Computed values

We ran DFT-PBEsol on WMo5 [#12] ((100)-plane biaxial strain: +2%) and found that its volume per atom is 15.8 A^3/atom.

As measured, unstrained AlN (P63mc) has a volume of 10.43 Å³/atom (diffraction). When zinc-blende AlN ((111)-plane biaxial strain: -1%) is calculated with PW91, the volume per atom is 10.5 A^3/atom.